Co₆MoTi in P4/mmm by r2SCAN → volume 11 Å³ per atom
TlAlPAs in P-4m2 by PBEsol → volume 25 Å³ per atom
AlIn₃P₄ in I4̄2m, -2.4% biaxial strain in the (100) plane by LDA (VWN) → theoretical smallest direct gap 1.006 eV [experiment: AlIn3P4 (alloy, P63mc): band gap 2.05 eV (nanostructure, 300 K, cathodoluminescence)]
AlBN₂ in P4̄m2, at 5 GPa by PBEsol → lowest optical phonon at the zone centre (negative if imaginary) 228.0 cm⁻¹, mean lattice thermal conductivity at 300 K 146.5 W/(m K), lattice thermal conductivity across the c axis at 300 K 169.6 W/(m K), lattice thermal conductivity along the c axis at 300 K 100.2 W/(m K), mean lattice thermal conductivity at 300 K with a single isotope of each element 150.3 W/(m K)
Ru₂WNbTa₂ in Cmmm, +1.5% uniaxial strain along [001] by PET-OMAD-S (machine-learned potential) → lowest optical phonon at the zone centre (negative if imaginary) 104.3 cm⁻¹
AlTi₃C₂N₂ in P3m1 by PBEsol → resistivity at 300 K 26 μΩ cm
SnPdSe₃ in C2/m by r²SCAN+rVV10 → formation energy -0.4 eV per atom
Li2MgCl2Br2 in Cmmm by r2SCAN (remark: without LO-TO splitting) → highest zone-center phonon frequency 352 cm⁻¹
GeTa₂C₂Sn in I4̄m2 by PBEsol → formation energy 0.7 eV per atom
trigonal Se in P3121, +2% uniaxial strain along [0001] by HSE06+D3(BJ) → theoretical smallest direct gap 1.387 eV [experiment: unstrained Se (P3221): smallest direct gap 1.95 eV (at an unstated temperature)]
W₃TiTa₂ in Cmmm by PBEsol → theoretical band gap 0.0 eV
Sn₄CGe₃ in P4̄m2 by rev-vdW-DF2 (remark: without LO-TO splitting) → highest zone-center phonon frequency 399 cm⁻¹
NbTa₂N₃ in P6₃/mmc by r2SCAN → volume 11 Å³ per atom
ThK₂GeSeS₃ in Pm, on the lattice of K2ThSnSeS3 by DD-r²SCANH+SOC → theoretical smallest direct gap 3.465 eV
niobium(III) nitride in Pm3̄m by PBEsol → density of states within about 0.2 eV of the Fermi level 0.814 states/eV per atom
SnCdNa₂Te₄ in I4̄ by DD-r²SCANH → theoretical band gap 2.5 eV
In₄AuCu in P4/mmm by r2SCAN → bulk modulus 71 GPa
In₄AgNi in P4/mmm, at 3 GPa by r²SCAN-L → density of states within about 0.2 eV of the Fermi level 0.374 states/eV per atom
Al₄CuNi₃ in P4/mmm by PBEsol → density of states within about 0.2 eV of the Fermi level 0.315 states/eV per atom, shear modulus (Hill average) 70.57 GPa, Young's modulus (Hill average) 184.9 GPa, elastic constant C11 205.3 GPa, elastic constant C12 142.5 GPa, elastic constant C13 142.0 GPa
Ga₃Zn₂Mg in Cmmm by PBEsol → formation energy 0.0 eV per atom
Zn₂Cd₂Be₃S₇ in R3m by PBEsol (remark: without LO-TO splitting) → highest zone-center phonon frequency 631 cm⁻¹
AuNiCaSi₂ in I4̄m2 by HSE06 → bulk modulus 109 GPa
Y2Rh2In in Immm by HSE06 → lowest optical phonon at the zone centre (negative if imaginary) 79.88 cm⁻¹
AlScGe2O7 in C2 by SevenNet-l3i5 (machine-learned potential) → formation energy -2.4 eV per atom